Volume: theory against experiment

Cu2(PO4)F (C2/c)
- calculated, DFT (r2SCAN): 10.77 Å³/atom
- calculated, r²SCAN+U+rVV10: 10.66 Å³/atom
- calculated, r²SCAN+U: 10.77 Å³/atom
- expt.: 10.70 Å³/atom (diffraction)

Ca3Mn2O7 (Cmcm)
- calculated, MACE-MPA-0 (machine-learned potential): 11.68 Å³/atom
- calculated, DFT (PBEsol): 10.96 Å³/atom
- calculated, DFT (PBE): 11.38 Å³/atom
- calculated, MACE-MPA-0+D3(BJ) (machine-learned potential): 11.4 Å³/atom
- calculated, r²SCAN+U: 11.06 Å³/atom
- expt.: 11.21 Å³/atom (diffraction)

Ba3Bi2(PO4)4 (C2/c)
- calculated, hybrid DFT (HSE06): 15.01 Å³/atom
- calculated, DFT (r2SCAN): 14.8 Å³/atom
- expt.: 14.60 Å³/atom (diffraction)

K2LiInAs2 (Cmce)
- calculated, r²SCAN+rVV10: 26.29 Å³/atom
- calculated, PET-MAD-S 1.6 (machine-learned potential): 26.66 Å³/atom
- calculated, hybrid DFT (HSE06): 26.9 Å³/atom
- calculated, DFT (r2SCAN): 26.8 Å³/atom
- calculated, DFT (PBEsol): 26.18 Å³/atom
- expt.: 26.55 Å³/atom (diffraction)

C7H13ClOPdS (P-1)
- calculated, r²SCAN+rVV10: 9.35 Å³/atom
- expt.: 9.89 Å³/atom (173 K, diffraction)

C6H18N2O10Te2V2 (P21/c)
- calculated, r²SCAN+U+rVV10: 9.26 Å³/atom
- expt.: 9.56 Å³/atom (100 K, diffraction)
- expt.: 9.60 Å³/atom (100 K, diffraction)

Ho (P63/mmc)
- calculated, DFT (PBE): 34.42 Å³/atom
- calculated, MS2: 32.31 Å³/atom
- calculated, CHGNet 0.3.0 (machine-learned potential): 30.99 Å³/atom
- expt.: 31.12 Å³/atom (diffraction)

Ni5P4 (P63mc)
- calculated, DFT (r2SCAN): 11.92 Å³/atom
- expt.: 12.20 Å³/atom (293 K, diffraction)